First-principles data

| Crystal | Symmetry | Case | lab value | Theory | Remark | Result |
|---|---|---|---|---|---|---|
| LiAgCdSnSe4 | I-4 | - | - | DFT-r2SCAN | - | crystal density 5.02 g/cm³; energy relative to competing phases 1 meV atom⁻¹; cohesive energy 3.03 eV/atom |
| Rb2(SeH)I | R3m | - | - | r2SCAN+rVV10 | - | total magnetic moment per atom 0.00 μ_B/atom |
| Cs2ZnPb | Cmcm | - | - | DFT-r2SCAN | - | incompressibility 11 GPa |
| Sc7Ti4N12 | C2/m | - | - | DFT-r2SCAN | - | incompressibility 214 GPa |
| Tb4FeCr3O12 | P2/m | - | - | r2SCAN+rVV10 | 4f levels left out | theoretical E_gap 0.98 eV |
| Ti2MoC2O | P63/mmc | - | - | DFT-PBEsol | - | crystal density 6.55 g/cm³; energy relative to competing phases 116 meV atom⁻¹; total density of states (TDOS) at EF 0.52 per eV per atom |
| Lu2Mn2O7 | Fd-3m | - | - | r2SCAN+U | - | atomic volume 10.7 A^3/atom |
| orthorhombic SrHfO3 | Pnma | - | SrHfO3 (Pnma): band gap 6.1 eV (film, spectroscopic ellipsometry) | DD-r2SCANH with spin-orbit coupling | - | theoretical E_gap 6.85 eV |
| CuTiO3 | C2/m | - | - | r2SCAN+U | - | formation energy -2.23 eV/atom |
| Ag4Al | I4/m | - | - | DFT-r2SCAN | - | formation energy -0.03 eV/atom |
| Cu2Ge | Pnma | - | - | DFT-r2SCAN | - | relative width of the superconducting gap distribution on the Fermi surface (r2SCAN functional) 50 %; clean-limit coherence length (r2SCAN) 559 nm; r2SCAN London penetration depth λL in the clean limit 36 nm; λ⟨ω²⟩ (r2SCAN) 100 meV²; r2SCAN logarithmically averaged phonon energy ħω_log 9.7 meV |
| SrS2O6 | R-3m | - | - | DFT-r2SCAN | - | total magnetic moment per atom 0.00 μ_B/atom |
| Ir4Zn3Al | Im-3m | (2 1 1) face | - | DFT-r2SCAN | - | WF 4.85 eV |
| Li2Ba4SrGa2P4H2S2 | P21/c | - | - | DFT-r2SCAN | - | elastic shear modulus 30 GPa; E 74 GPa |
| Mn3Sn2S2 | R-3m | - | - | DFT-r2SCAN | - | elastic shear modulus 32 GPa; E 78 GPa |
| Ba2CaBi2 | Pnma | - | - | r2SCAN+rVV10 | - | elastic shear modulus 12 GPa; E 30 GPa |